r²SCAN run on monoclinic intermetallic Rh₆Pt (C2/m), uniaxially strained by +0.8% along [010] finished: cell parameter a = 8.518 Å, b-axis lattice constant = 3.849 Å, lattice parameter c = 6.030 Å, mass density = 13.79 g cm⁻³, average distance from each atom to its closest neighbor = 2.670 Å, distance from rhodium to the closest atom in its first coordination shell = 2.657 Å
HSE06 run on trigonal InAl₃SbAs₃ (P3m1), biaxially strained by +2% in the (0001) plane finished: cell parameter a = 4.248 Å, lattice parameter c = 13.59 Å, mass density = 4.241 g cm⁻³, average distance from each atom to its closest neighbor = 2.510 Å, distance from indium to the closest atom in its first coordination shell = 2.623 Å, largest In–ligand distance in the first coordination shell = 2.822 Å
r²SCAN run on orthorhombic intermetallic NbNiPd (Pmmn) finished: cell parameter a = 3.713 Å, b-axis lattice constant = 8.210 Å, lattice parameter c = 5.632 Å, mass density = 9.981 g cm⁻³, average distance from each atom to its closest neighbor = 2.644 Å
r²SCAN run on orthorhombic intermetallic Ag₂Cu₂Al (Imm2), uniaxially strained by -1% along [100] finished: cell parameter a = 2.858 Å, b-axis lattice constant = 3.534 Å, lattice parameter c = 14.25 Å, mass density = 8.534 g cm⁻³, average distance from each atom to its closest neighbor = 2.648 Å, distance from aluminum to the closest atom in its first coordination shell = 2.589 Å
r²SCAN+D3(BJ) run on monoclinic C₈H₁₈N₂Te₄ (C2/m), biaxially strained by -1.5% in the (100) plane finished: cell parameter a = 16.29 Å, b-axis lattice constant = 7.366 Å, lattice parameter c = 7.297 Å, mass density = 2.481 g cm⁻³, average distance from each atom to its closest neighbor = 1.229 Å, distance from hydrogen to the closest atom in its first coordination shell = 1.055 Å
r²SCAN run on rhombohedral Sr₂CoGe (strontium cobalt germanide) (R3m) finished: cell parameter a = 4.148 Å, lattice parameter c = 24.82 Å, mass density = 4.131 g cm⁻³, average distance from each atom to its closest neighbor = 2.788 Å, distance from strontium to the closest atom in its first coordination shell = 3.181 Å, largest Sr–ligand distance in the first coordination shell = 3.183 Å
r²SCAN run on In5Ga3As5Sb3 (R3m), +2.4% biaxial strain in the (0001) plane finished: cell parameter a = 4.434 Å, lattice parameter c = 84.23 Å, mass density = 5.290 g cm⁻³, average distance from each atom to its closest neighbor = 2.634 Å, largest As–ligand distance in the first coordination shell = 2.692 Å, strain perpendicular to the (0001) plane = -1.302 %
HSE06+D3 run on tetragonal HgI (mercury iodide) (I4/mmm), at a pressure of 2 GPa finished: cell parameter a = 4.751 Å, lattice parameter c = 11.66 Å, mass density = 8.268 g cm⁻³, average distance from each atom to its closest neighbor = 2.688 Å, distance from mercury to the closest atom in its first coordination shell = 2.616 Å, largest Hg–ligand distance in the first coordination shell = 2.760 Å [measured: HgI (D3_1 type, I4/mmm) at ambient pressure: a = 4.933, c = 11.633 Å; HgI (tetragonal, I4/mmm) at ambient pressure: density 7.7 g/cm³]
r²SCAN run on hexagonal TiCoSi (titanium cobalt silicide) (P-62m) finished: cell parameter a = 5.974 Å, lattice parameter c = 3.704 Å, mass density = 5.869 g cm⁻³, average distance from each atom to its closest neighbor = 2.399 Å, distance from cobalt to the closest atom in its first coordination shell = 2.312 Å, largest Co–ligand distance in the first coordination shell = 2.922 Å
HSE06 run on chalcopyrite CuGaSe₂ finished: cell parameter a = 5.645 Å, lattice parameter c = 11.11 Å, mass density = 5.464 g cm⁻³, average distance from each atom to its closest neighbor = 2.429 Å, distance from gallium to the closest atom in its first coordination shell = 2.427 Å, largest Ga–ligand distance in the first coordination shell = 2.427 Å [measured: a = 5.614, c = 11.022 Å (chalcopyrite, X-ray diffraction), density 5.56 g/cm³ (chalcopyrite)]
r²SCAN run on Ti2InN (P63/mmc), -1.6% uniaxial strain along [1-100] finished: cell parameter a = 3.038 Å, lattice parameter c = 14.11 Å, mass density = 6.551 g cm⁻³, average distance from each atom to its closest neighbor = 2.306 Å, distance from indium to the closest atom in its first coordination shell = 2.973 Å, largest In–ligand distance in the first coordination shell = 3.081 Å [measured: unstrained Ti2InN (P63/mmc): a = 3.077, c = 14.021 Å (powder, X-ray diffraction); unstrained Ti2InN (hexagonal, P63/mmc): density 6.54 g/cm³ (X-ray density)]
r²SCAN run on YLuGe2O7 (C2) finished: cell parameter a = 6.948 Å, b-axis lattice constant = 9.071 Å, lattice parameter c = 4.948 Å, mass density = 5.676 g cm⁻³, average distance from each atom to its closest neighbor = 1.837 Å, cell angle beta (conventional cell) = 102.1 °
GGA-PBEsol run on orthorhombic intermetallic Fe₃Al₂ (Fdd2) finished: cell parameter a = 8.556 Å, b-axis lattice constant = 12.26 Å, lattice parameter c = 4.605 Å, mass density = 6.094 g cm⁻³, average distance from each atom to its closest neighbor = 2.435 Å, distance from aluminum to the closest atom in its first coordination shell = 2.459 Å
r²SCAN run on trigonal PbMgS₂ (lead magnesium sulfide) (P3m1), at a pressure of 4 GPa finished: cell parameter a = 3.951 Å, lattice parameter c = 7.666 Å, mass density = 4.736 g cm⁻³, average distance from each atom to its closest neighbor = 2.484 Å, distance from lead to the closest atom in its first coordination shell = 2.707 Å, largest Pb–ligand distance in the first coordination shell = 2.707 Å
r²SCAN run on monoclinic intermetallic Pt₃Ag₇ (C2/m), biaxially strained by +0.75% in the (001) plane finished: cell parameter a = 14.66 Å, b-axis lattice constant = 4.089 Å, lattice parameter c = 5.682 Å, mass density = 13.38 g cm⁻³, average distance from each atom to its closest neighbor = 2.830 Å, distance from platinum to the closest atom in its first coordination shell = 2.818 Å
r²SCAN run on monoclinic CaBiSe₂Br (C2/m), biaxially strained by -1.5% in the (001) plane finished: cell parameter a = 13.73 Å, b-axis lattice constant = 4.114 Å, lattice parameter c = 10.66 Å, mass density = 5.375 g cm⁻³, average distance from each atom to its closest neighbor = 2.808 Å, distance from selenium to the closest atom in its first coordination shell = 2.730 Å
r²SCAN run on tetragonal intermetallic Ta₈Hg (I4/mmm) finished: cell parameter a = 9.759 Å, lattice parameter c = 3.458 Å, mass density = 16.62 g cm⁻³, average distance from each atom to its closest neighbor = 2.845 Å, distance from mercury to the closest atom in its first coordination shell = 2.920 Å, largest Hg–ligand distance in the first coordination shell = 3.458 Å
HSE06 run on Mg2RuH6 (Fm-3m), +1% uniaxial strain along [111] finished: cell parameter a = 6.589 Å, mass density = 3.616 g cm⁻³, average distance from each atom to its closest neighbor = 1.814 Å, distance from ruthenium to the closest atom in its first coordination shell = 1.669 Å, largest Ru–ligand distance in the first coordination shell = 1.669 Å, mean strain normal to the load axis = -0.218 %
r²SCAN+rVV10 run on AlB2N2As (Fmm2) finished: cell parameter a = 6.090 Å, b-axis lattice constant = 9.532 Å, lattice parameter c = 4.901 Å, mass density = 3.538 g cm⁻³, average distance from each atom to its closest neighbor = 1.615 Å
r²SCAN run on monoclinic intermetallic MoIrNi (P2₁/m), biaxially strained by -1.5% in the (001) plane finished: cell parameter a = 4.542 Å, b-axis lattice constant = 4.247 Å, lattice parameter c = 4.683 Å, mass density = 14.55 g cm⁻³, average distance from each atom to its closest neighbor = 2.566 Å, distance from nickel to the closest atom in its first coordination shell = 2.559 Å
r²SCAN run on orthorhombic intermetallic PtCo₅Al₆ (Cmmm), at a pressure of 2 GPa finished: cell parameter a = 4.046 Å, b-axis lattice constant = 12.14 Å, lattice parameter c = 5.758 Å, mass density = 7.653 g cm⁻³, average distance from each atom to its closest neighbor = 2.438 Å, distance from cobalt to the closest atom in its first coordination shell = 2.420 Å
r²SCAN run on Sc2GaSb (Cmcm), -1.2% uniaxial strain along [001] finished: cell parameter a = 4.177 Å, b-axis lattice constant = 21.88 Å, lattice parameter c = 3.976 Å, mass density = 5.145 g cm⁻³, average distance from each atom to its closest neighbor = 2.793 Å, largest Sc–ligand distance in the first coordination shell = 3.236 Å
r²SCAN run on trigonal intermetallic PdAu₃Ga₆ (P3m1) finished: cell parameter a = 4.023 Å, lattice parameter c = 13.08 Å, mass density = 10.11 g cm⁻³, average distance from each atom to its closest neighbor = 2.589 Å, distance from palladium to the closest atom in its first coordination shell = 2.531 Å, largest Pd–ligand distance in the first coordination shell = 2.734 Å
r²SCAN run on Cd4SnSiO8 (P2/m), at 4.5 GPa finished: cell parameter a = 5.522 Å, b-axis lattice constant = 3.048 Å, lattice parameter c = 9.650 Å, mass density = 7.409 g cm⁻³, average distance from each atom to its closest neighbor = 2.022 Å, distance from tin to the closest atom in its first coordination shell = 2.047 Å